Computed values

Ti3C2Sb [P-3m1]
functional: r2SCAN
formation energy from the elements: -0.83 eV/atom

KPtSi [P6_3/mmc, No. 194]
functional: r2SCAN
modulus of rigidity: 9 GPa
E: 26 GPa

delafossite CuGaO2
functional: r2SCAN
atomic volume: 10.9 Å³ per atom
observed: volume = 11.32 Å³/atom (diffraction)

GdBi17Sb6Se36 [Pm, No. 6]
functional: r2SCAN+rVV10
atomic volume: 29.2 Å³ per atom

Mg2PtO4 [I-42d, No. 122]
functional: HSE06
computed bandgap: 3.80 eV

SnWO4 [P2_1/c, No. 14]
functional: r2SCAN
calculated density: 6.94 g/cm³
energy above the convex hull of competing phases: 26 meV atom⁻¹
cohesive energy Ec: 5.76 eV/atom

(112)-oriented ordered Ge0.25Si0.75C surface [I-42m, No. 121]
functional: r2SCAN+rVV10
remark: may be polar
E_surf: 3.58 J m⁻²

La3GdW6O23F [P1]
functional: r2SCAN
remark: the magnetic order is undecided
maximum local magnetic moment: 6.88 Bohr magnetons
μ_0M_s: 0.19 T
magnetic energy difference ΔE = E_other − EFM (lowest-energy other order): -1 meV per magnetic atom

RaBe2As2 [I4/mmm, No. 139]
functional: r2SCAN
magnetization M: 0.00 Bohr magnetons per atom

(012)-oriented LuSc22MoSe24S24 surface [P1, No. 1]
functional: r2SCAN
E_surf: 0.49 J m⁻²

Ca6N2Te3 [R-3c, No. 167]
functional: HSEsol
computed bandgap: 2.82 eV

(1-10)-oriented La8Ta6WSiO32 surface [P1, No. 1]
functional: r2SCAN
E_surf: 1.04 J m⁻²

BiCu2AsS4 [Pmn2_1, No. 31]
functional: r2SCAN+D4
formation energy from the elements: -0.29 eV/atom

rutile-type PdF2
functional: HSE06
maximum local magnetic moment: 1.44 Bohr magnetons
μ_0M_s: 0.00 T
magnetic energy difference ΔE = E_other − EFM (lowest-energy other order): -75 meV per magnetic atom

Mg4In2N [I4_1/amd, No. 141], H_i
functional: revTPSS
remark: in a cell of 28 atoms
binding energy of a single interstitial H atom: -0.58 eV
effective volume of one added hydrogen atom: 2.7 Å3

ordered Ta0.8Nb0.2Re [Pm, No. 6]
functional: r2SCAN
calculated density: 17.63 g/cm³
energy above the convex hull of competing phases: 235 meV atom⁻¹
cohesive energy Ec: 7.84 eV/atom
DOS at EF: 0.60 per eV per atom

β-SO3
functional: r2SCAN
electronic dielectric permittivity εel (r2SCAN meta-GGA): 2.32

ErScAl [I4/mmm]
functional: r2SCAN
formation energy from the elements: -0.30 eV/atom

(110)-oriented LaCuAl3 surface [I4mm, No. 107]
functional: r2SCAN
work function φ: 3.84 eV

BaPb2As2 [R-3m, No. 166]
functional: HSE06
computed bandgap: 0.11 eV

NbZnGaAl [Pmmm, No. 47]
functional: RPA on RPBE's orbitals, for r2SCAN's lowest face
γ_RPA: 1.15 J m⁻²

K3Sc4Te8 [C2/m, No. 12]
functional: r2SCAN+rVV10
magnetization M: 0.00 Bohr magnetons per atom

RbKHg2F6 [Pmc2_1, No. 26]
functional: HSE06
computed direct band gap: 2.75 eV

SrPbS2 [I41/amd]
functional: r2SCAN+rVV10
atomic volume: 26.8 Å³ per atom